When Cr3Si-type Nb<sub>3</sub>Si is calculated with PBE, the atomic volume is 16.7 A^3/atom. In the lab, Nb3Si (Pm-3m) shows a volume of 18.79 Å³/atom (diffraction).
When ordered Ge<sub>0.25</sub>Si<sub>0.75</sub>O<sub>2</sub> (P321, No. 150) (P321 atomic arrangement with 12% mixed pairs) is calculated with PBEsol, the atomic volume is 16.4 A^3/atom.
We ran rev-vdW-DF2 on ordered PtS<sub>0.5</sub>Se<sub>1.5</sub> (P2<sub>1</sub>/m, No. 11) and found that its atomic volume is 20.0 A^3/atom.
We ran r²SCAN+SOC on Th<sub>2</sub>SbN<sub>2</sub> (I4/mmm, No. 139) (under biaxial strain of -3% in the (001) plane) and found that its atomic volume is 21.9 A^3/atom. In the lab, unstrained Th2SbN2 (I4/mmm) shows a volume of 22.25 Å³/atom (diffraction).
We ran LDA on Cd2Zn5S6Se (R3m) and found that its atomic volume is 20.6 A^3/atom.
When In<sub>3</sub>Ga<sub>3</sub>PAs<sub>5</sub> (Pmm2, No. 25) (+1.5% [001] uniaxial strain) is calculated with PET-OMat-S (machine-learned potential), the atomic volume is 26.3 A^3/atom.
When YTiAl<sub>2</sub>O<sub>6</sub> (I-42m, No. 121) is calculated with SevenNet-l3i5 (machine-learned potential), the atomic volume is 9.8 A^3/atom.
We ran LDA on BaSrHf2O6 (Amm2) and found that its atomic volume is 13.7 A^3/atom.
When ZrVWC2 (R3m) (+1.2% biaxial strain in the (0001) plane) is calculated with PBEsol, the atomic volume is 12.2 A^3/atom.
We ran PBE on CrNbO<sub>4</sub> (I4<sub>1</sub>md, No. 109) and found that its atomic volume is 11.1 A^3/atom.
We ran SevenNet-l3i5 (machine-learned potential) on In<sub>2</sub>CO (R-3m, No. 166) (-1.6% [0001] uniaxial strain) and found that its atomic volume is 13.9 A^3/atom.
When rutile-type SiO<sub>2</sub> is calculated with r2SCAN, the atomic volume is 7.8 A^3/atom. In the lab, it shows a volume of 7.75 Å³/atom (diffraction).